Calculated properties

At the rev-vdW-DF2 level, beryllium dibromide (Ibam, No. 72) shows a cell volume per atom of 26.0 Å³/atom. Measurements on BeBr2 (Ibam) find a volume of 26.77 Å³/atom (diffraction).
At the optB88-vdW level, ZrNbSb (I4/mmm) shows a formation energy of -0.50 eV per atom.
According to MACE-MPA-0 (machine-learned potential), IrPdCuAl (F4̄3m, No. 216) (remark: without LO-TO splitting) has a highest-frequency Γ mode without LO–TO splitting of 257 cm^-1.
According to DFT-LDA, Co₂NiMgN (P4/mmm, No. 123) has a calculated band gap of 0.00 eV.